Calculated properties

K2SnCl6 (potassium hexachlorostannate) (space group #164) by DFT (LDA) (remark: doubtful: it relaxed to a cell whose proportions differ from the given one's by over 8%) → maximum zone-centre vibrational frequency of the computational cell 306.7 1/cm
MgCd4S2Se3 (space group Imm2), +3% biaxial strain in the (001) plane by DFT (r2SCAN) → volume 27 A^3/atom
PdIn2 (space group #140), (100)-plane biaxial strain: -0.8% by MS0 → mean density of states in a window of roughly ±0.2 eV centred on EF 0.360 states/eV per atom
RbScGeCl6 (space group #149) by r2SCAN+D3(BJ) → formation enthalpy -1.9 eV/atom
InAl2AsP2 (space group #156) by DFT (r2SCAN) → hole eff. mass (directional harmonic avg.) 0.287 m₀
Sc3CoAl3Ga2 (space group P-62m) by optB88-vdW → mean density of states in a window of roughly ±0.2 eV centred on EF 0.416 states/eV per atom
ZrSeHI (space group #8) by PET-OMAD-S+D3(BJ) (machine-learned potential) → volume 19 A^3/atom
Sc6Se3TeO2 (space group C2/m) by DFT (r2SCAN) → mean separation ⟨d⟩ between tellurium and its 6 closest neighbors 2.737 Å, mean separation ⟨d⟩ between oxygen and its 6 closest neighbors 2.361 Å
YAuTe2 (space group #166) by DFT-PBEsol → hole eff. mass (directional harmonic avg.) 0.289 m₀, VRH shear modulus G 6.03 GPa, Young's modulus E in the Hill approximation 17.20 GPa, ν_VRH 0.425
K2SCl6 (space group #225) by AK13 → mean electronic dielectric constant ε∞ 3.186, direction-averaged n(0) 1.785, optical birefringence (extraordinary minus ordinary) 0.000
CsFeF6 (space group #166) by DFT-PBEsol (remark: doubtful) → electron effective mass 5.57 m₀
Fr4ClBr3 (space group #221) by DD-r2SCANH → theoretical energy gap 7.0 eV
FePS (space group #14) by DFT-PBEsol (remark: without LO-TO splitting) → highest phonon wavenumber at q = 0 (without LO–TO splitting) 498 1/cm
Cu3GeN (space group Pm-3m) by DFT (LDA) → mean density of states in a window of roughly ±0.2 eV centred on EF 0.448 states/eV per atom
stannite Cu2ZnSiTe4 (space group #121), (100)-plane biaxial strain: -1.2% by DFT (r2SCAN) → strain energy 1.883 meV/atom, average in-plane stress (tensile positive) -0.957 GPa
Sc3CSn (space group #221) by WC → theoretical energy gap 0.0 eV
Cs2SnF3Br (space group I4mm) by DFT-PBEsol → formation enthalpy -2.3 eV/atom
FrAsN2 (space group #227) by PET-MAD-S 1.6 (machine-learned potential) → formation enthalpy 0.2 eV/atom
RbTlSb2S4 (space group #5) by MS2 → electron effective mass 0.67 m₀
Cd6S5Se (space group #21) by DFT-PBEsol (remark: doubtful) → mean electronic dielectric constant ε∞ 6.682, average κL at 300 K 9.306 W/(m K), average lattice thermal conductivity of the isotopically pure crystal at 300 K 9.563 W/(m K), direction-averaged n(0) 2.585
Li2RaPbSe4 (space group I-42m) by HISS → volume 29 A^3/atom
Rb2Cd2F4BrCl (space group #107), at p = 0.5 GPa by DFT-PBEsol → static dielectric constant κ 5
YRuSi (space group #187) by HSE12s+SOC → mean density of states in a window of roughly ±0.2 eV centred on EF 0.630 states/eV per atom, mean magnitude of the group velocity on the Fermi surface 4.458 10⁵ m/s
La4Se3O4 (space group #38), (010)-plane biaxial strain: -2.4% by DFT (LDA) → volume 20 A^3/atom; vs experiment: unstrained La4Se3O4 (Amm2): volume = 21.02 Å³/atom (298 K, diffraction)
CdZnSeTe (space group Pmm2) by PET-OMAD-S (machine-learned potential) → average κL at 300 K 5.370 W/(m K), average lattice thermal conductivity of the isotopically pure crystal at 300 K 5.479 W/(m K)
Mg5S2Te3 (space group #119) by DFT (r2SCAN) (remark: without LO-TO splitting) → highest phonon wavenumber at q = 0 (without LO–TO splitting) 329 1/cm
GeO (space group Pca21) by r2SCAN+rVV10 → formation enthalpy -1.3 eV/atom; vs experiment: GeO (phase not stated): formation enthalpy = -1.36 eV/atom (298.15 K, brown form)
Al7P2As4Sb (space group #160) by DFT-PBEsol → theoretical minimum direct band gap 0.736 eV
VFeCoGa (space group #216), (001)-plane biaxial strain: +1.6% by DFT (r2SCAN) (remark: doubtful; without LO-TO splitting) → highest phonon wavenumber at q = 0 (without LO–TO splitting) 262 1/cm
Zr8Sn3Ge (space group I4mm) by DFT (LDA) (remark: doubtful: it includes the strain energy of another functional's geometry) → excess enthalpy over a mechanical mixture of P4/nmm Zr2Ge and P4/nmm Zr2Sn 15.44 meV/atom
InGa3Bi4S4 (space group P1) by HSE06+D3(BJ) → formation enthalpy -0.5 eV/atom
Hg4SSe3 (space group #8), cell parameters taken from Cd4SSe3 by DFT (r2SCAN) → nearest-neighbor distance averaged over all atoms 2.604 Å, mean bond length between the Hg site and its 4 nearest neighbours 2.630 Å